| compound | symmetry | case | functional | remark | V/N [A^3/atom] | measured |
|---|---|---|---|---|---|---|
| FeCoNi2B2 | Fmm2, no. 42 | - | PET-OMat-S (machine-learned potential) | - | 8.8 | - |
| Zn2InGa3O8 | R-3m, no. 166 | - | DFT (PBEsol) | - | 10.9 | - |
| ZrTa2Mo | P2/m, no. 10 | 10 GPa | MACE-MPA-0 (machine-learned potential) | - | 17.7 | - |
| Nb2AlC MAX phase | P63/mmc | +1.6% biaxial strain in the (11-20) plane | PET-OMAD-S (machine-learned potential) | - | 14.7 | - |
| InGaScAlO6 | R3 | +1.5% uniaxial strain along [0001] | MACE-MPA-0 (machine-learned potential) | - | 11.0 | - |
| AuSn8Sb | C222, no. 21 | - | DFT (PBE) | - | 28.8 | - |
| TiNbCuRuAl4 | P-4m2, no. 115 | - | PET-OMAD-S (machine-learned potential) | - | 14.8 | - |
| PbNi2O3 | Cmmm | - | DFT (PBEsol) | doubtful | 13.3 | - |
| RbSn2AsBr2 | P-6m2 | - | PET-OMat-S (machine-learned potential) | - | 33.4 | - |
| strontium aluminum tantalate | P4/mmm, no. 123 | -0.75% equibiaxial strain in (110) | PET-OMat-S (machine-learned potential) | - | 12.2 | - |
| AgAuCuSn | P3m1, no. 156 | -1% equibiaxial strain in (0001) | DFT (r2SCAN) | - | 19.5 | - |
| W2MoSi6 | C2/m, no. 12 | +0.75% equibiaxial strain in (001) | PET-MAD-S 1.6 (machine-learned potential) | - | 13.5 | - |
| Zr4Al2CN | P-3m1, no. 164 | - | DFT (PBEsol) | - | 16.5 | - |
| BaSrCu2O4 | Amm2 | +1.6% uniaxial strain along [100] | DFT (PBE) | - | 16.2 | - |
| TiTaWN3 | Pm, no. 6 | - | MACE-MPA-0 (machine-learned potential) | - | 10.2 | - |
| tantalum(IV) carbide | P63/mmc, no. 194 | - | r2SCAN+D3(BJ)-ATM | - | 13.0 | TaC (Fm-3m): volume = 11.04 Å³/atom (diffraction) |
| Fe3Ni4Hg | Pmmm | - | DFT (PBE) | - | 12.5 | - |
| In2Ga4NSb5 | P3m1, no. 156 | - | DFT (PBEsol) | - | 27.6 | - |
| ScSi2NbO8 | I-4m2 | -1.2% biaxial strain in the (110) plane | MACE-MPA-0 (machine-learned potential) | - | 10.7 | - |
| V4CoAs | P4/mcc, no. 124 | - | DFT (PBE) | - | 13.5 | - |
| ε-cobalt monosilicide | - | -4.5% equibiaxial strain in (001) | PET-OMat-S+D3(BJ) (machine-learned potential) | - | 10.0 | - |
| manganese monoselenide | Cmc21, no. 36 | - | DFT (PBEsol) | - | 23.1 | MnSe (P63mc): volume = 24.70 Å³/atom (diffraction) |
| rutile TiO2 | P42/mnm | - | GFN1-xTB (tight binding) | - | 9.3 | volume = 10.38 Å³/atom (diffraction) |
| zinc-blende gallium(III) antimonide | - | - | DFT-LDA | - | 27.7 | - |